At the r2SCAN+D3(BJ)-ATM level, YSc2InP (P4/mmm) shows a DOS within ~0.4 eV of E<sub>F</sub> of 0.453 states/eV per atom.
At the HSE06 level, trigonal HfZrSe<sub>3</sub>Te (P3m1) (remark: doubtful: it includes the strain energy of another functional's geometry) shows a formation enthalpy of -1.41 eV/atom.
According to SevenNet-l3i5 (machine-learned potential), tetragonal Sr<sub>2</sub>MnO<sub>2</sub>Cl<sub>2</sub> (I4/mmm) has an average volume per atom of 19.3 Å³/atom.
According to PBEsol, Ca3AsBrCl2 (P4/mmm) (on the lattice of Ca3SbBrCl2) has an ε(0) of 17.3.
At the r²SCAN level, K2CdGeO4 (I-4) shows an electron effective mass m* of 0.41 m_e.
According to HSE03+SOC, tetragonal LiSr<sub>2</sub>AuO<sub>4</sub> (P4/mmm) has a Debye temperature from elastic constants of 368.9 K.
According to HSE06, TbRu2B2 (No. 139) has a softest optical mode frequency at q = 0 (negative if unstable) of 91.18 cm^-1.
According to HSE06, SnGe4C (I-4m2) has a DOS within ~0.2 eV of E<sub>F</sub> of 0.082 states/eV per atom.
According to HSE06, monoclinic Au<sub>2</sub>ZnSiS<sub>2</sub>Te<sub>2</sub> (C2) (remark: without LO-TO splitting) has an ω<sub>max</sub>(Γ) of 546 cm^-1.
At the LDA+SOC level, hexagonal HfZrCSe (P6<sub>3</sub>mc) (on the lattice of HfZrCS) shows a DOS within ~0.2 eV of E<sub>F</sub> of 0.172 states/eV per atom.
At the r2SCAN+D3(BJ)-ATM level, trigonal SrMgO<sub>2</sub> (P3<sub>1</sub>21) (on the lattice of BaMgO2) shows an ε(0) of 14.5.
According to SCAN, trigonal Ba<sub>3</sub>SrTaNbO<sub>9</sub> (P3m1) (remark: doubtful: it includes the strain energy of another functional's geometry) has a formation enthalpy of -3.29 eV/atom.
According to r2SCAN+D3(BJ), InGa5Te3Se3 (Cm) (-1% uniaxial strain along [010]) has a softest optical mode frequency at q = 0 (negative if unstable) of 42.62 cm^-1.
According to SevenNet-l3i5 (machine-learned potential), orthorhombic Li<sub>3</sub>IrO<sub>4</sub> (Cmmm) (remark: not the ground state) has a bulk modulus B of 102 GPa.
At the r2SCAN+D3(BJ)-ATM level, thortveitite (Sc<sub>2</sub>Si<sub>2</sub>O<sub>7</sub>) (-1.5% biaxial strain in the (100) plane) shows an average volume per atom of 11.2 Å³/atom. As measured, unstrained Sc2Si2O7 (C2/m) has a volume of 11.47 Å³/atom (diffraction).
At the MS0 level, hexagonal RbSrCO<sub>3</sub>F (P-6m2) (+2% biaxial strain in the (10-10) plane) shows an E(ε) − E(0) of 3.145 meV atom⁻¹ and a direction-averaged in-plane stress σ<sub>ip</sub> (positive for tension) of 1.704 GPa.
According to HSE06, NiCo2Ge2 (P3m1) has a computed energy band gap of 0.00 eV.
At the MS2 level, HfNb2N3 (P-6m2) shows an average volume per atom of 10.8 Å³/atom.
At the PET-OMat-S (machine-learned potential) level, monoclinic VS (Cm) shows an average volume per atom of 14.2 Å³/atom. As measured, VS (P63/mmc) has a volume of 14.21 Å³/atom (diffraction).
At the LDA level, monoclinic Na<sub>3</sub>Ti<sub>2</sub>CoO<sub>6</sub> (C2/m) shows a magnetization M of 0.17 μ_B/atom.
At the r²SCAN level, cubic Rh<sub>6</sub>Al<sub>2</sub>B (Fm-3m) shows a formation enthalpy of -0.56 eV/atom.
At the GFN1-xTB (tight binding) level, CV2 (P-3m1) (+1.8% shear strain between [0001] and [1-100]) (remark: without LO-TO splitting) shows an ω<sub>max</sub>(Γ) of 426 cm^-1.
According to SOGGA, CsKPdGe2 (No. 187) has a softest optical mode frequency at q = 0 (negative if unstable) of 18.11 cm^-1.
At the PET-OMAD-S (machine-learned potential) level, Ge13C (I-4m2) (+2% biaxial strain in the (001) plane) (remark: without LO-TO splitting) shows an ω<sub>max</sub>(Γ) of 444 cm^-1.
At the BEEF-vdW level, orthorhombic TiAl<sub>3</sub> (Fmmm) shows a DOS within ~0.4 eV of E<sub>F</sub> of 0.474 states/eV per atom.
According to r²SCAN, orthorhombic ScMoN<sub>3</sub> (Ama2) (+4.5% biaxial strain in the (100) plane) has a softest optical mode frequency at q = 0 (negative if unstable) of -85.01 cm^-1.
At the vdW-DF3-opt2 level, monoclinic AsSI (C2/m) (remark: without LO-TO splitting) shows an ω<sub>max</sub>(Γ) of 346 cm^-1.
According to MACE-MPA-0 (machine-learned potential), MnP-type WP (Pnma) (+1% uniaxial strain along [100]) has an E(ε) − E(0) of 1.214 meV atom⁻¹ and a σ<sub>uniaxial</sub> (tensile > 0) of 2.725 GPa.
At the HSE06+D3(BJ) level, ZrNbSe2Te2 (P2/m) shows a formation enthalpy of -0.98 eV/atom.
At the PET-OMAD-S+D3(BJ) (machine-learned potential) level, rhombohedral MgZn<sub>3</sub>S<sub>2</sub>Te<sub>2</sub> (R3m) shows an average volume per atom of 23.6 Å³/atom.
At the PBEsol level, In4AlSbP4 (Imm2) shows a directional harmonic mean hole mass ⟨1/m<sub>h</sub>*⟩⁻¹ of 0.131 m_e, a Voigt–Reuss–Hill shear modulus of 31.57 GPa, a polycrystalline Young's modulus (Hill) of 81.28 GPa, an ω<sub>max</sub>(Γ) of the simulation cell of 414.8 cm^-1, a ΔE<sub>mix</sub> vs. Imm2 In<sub>4</sub>AlSb<sub>5</sub> and Imm2 In<sub>4</sub>AlP<sub>5</sub> of 26.01 meV atom⁻¹ and an isotropic Poisson ratio (VRH) of 0.287.
According to PET-MAD-S 1.6 (machine-learned potential), monoclinic Ca<sub>4</sub>N<sub>4</sub>SeS (C2) has a formation enthalpy of -1.27 eV/atom.